Simulation summary

AlBN$_{2}$ (P3m1, trigonal), -3% biaxial strain in the (0001) plane by GW (G₀W₀@PBE) -> computed band gap E$_{g}$ 4.8 eV
rock-salt ZnO (Fm-3m) by DFT-PBE -> volume per atom 10 Å³ per atom [experiment: ZnO (P63mc): volume = 11.90 Å³/atom (293 K, diffraction)]
BaSrNbTiO$_{6}$ (P4mm, tetragonal), +1.2% biaxial strain in the (001) plane by revPBE -> D(E) averaged from about 0.2 eV below to about 0.2 eV above E$_{F}$ 0.206 states/eV per atom
Mn$_{2}$V$_{2}$GeSi (P4mm, tetragonal) by DFT-PBE (remark: not the ground state) -> D(E) averaged from about 0.2 eV below to about 0.2 eV above E$_{F}$ 0.684 states/eV per atom, electron spin polarization in an energy window around E$_{F}$ -43.15 %, largest local spin magnetic moment μ$_{spin}$ 1.815 μB
AuCrSe2 (P-3m1) by RPBE -> D(E) averaged from about 0.2 eV below to about 0.2 eV above E$_{F}$ 0.246 states/eV per atom, avg. Fermi velocity v$_{F}$ 3.854 10⁵ m/s, electron spin polarization in an energy window around E$_{F}$ 41.40 %, largest local spin magnetic moment μ$_{spin}$ 3.052 μB
tetragonal perovskite barium titanium oxide, +0.5% biaxial strain in the (001) plane by GW (G₀W₀@LDA) -> computed direct band gap 3.730 eV [experiment: unstrained BaTiO3 (tetragonal, P4mm): smallest direct gap = 3.05 eV (single crystal, 298 K, from k^2 extrapolation, optical absorption edge)]
Zr$_{3}$Si$_{3}$N$_{8}$ (Pm, monoclinic) by DFT-PBEsol -> volume per atom 13 Å³ per atom
manganese monosulfide (MnS) (Fm-3m, cubic), at 2 GPa by DFT-r2SCAN -> net magnetization 2.3 μB/atom